DFT results

DFT-r2SCAN run on cubic MoO3 in I23 finished: volume = 13.4 Å^3/atom [measured: MoO3 (Pnma): volume 12.68 Å³/atom (293 K, diffraction)]
DFT-r2SCAN run on tetragonal Sr2ZnGaAsO3 in P4/nmm finished: formation energy from the elements = -2.09 eV per atom
DFT-r2SCAN run on trigonal TiSi10P12 in P3m1 finished: volume = 20.9 Å^3/atom
r²SCANh run on cubic MoIn26SnP26 in F-43m finished: formation energy from the elements = -0.27 eV per atom
DFT-r2SCAN run on orthorhombic Ca2MgIr2 in Immm finished: compression modulus = 81 GPa
DFT-HSE06 run on hexagonal CsDyS2 in P6_3/mmc (remark: 4f levels left out) finished: calculated bandgap energy = 3.07 eV
DFT-HSE06 run on trigonal NaZr2N3 in P-3m1 finished: calculated bandgap energy = 2.83 eV
r²SCAN+rVV10 run on monoclinic Rh2IrS4 (100) in C2/m finished: vacuum work function = 5.78 eV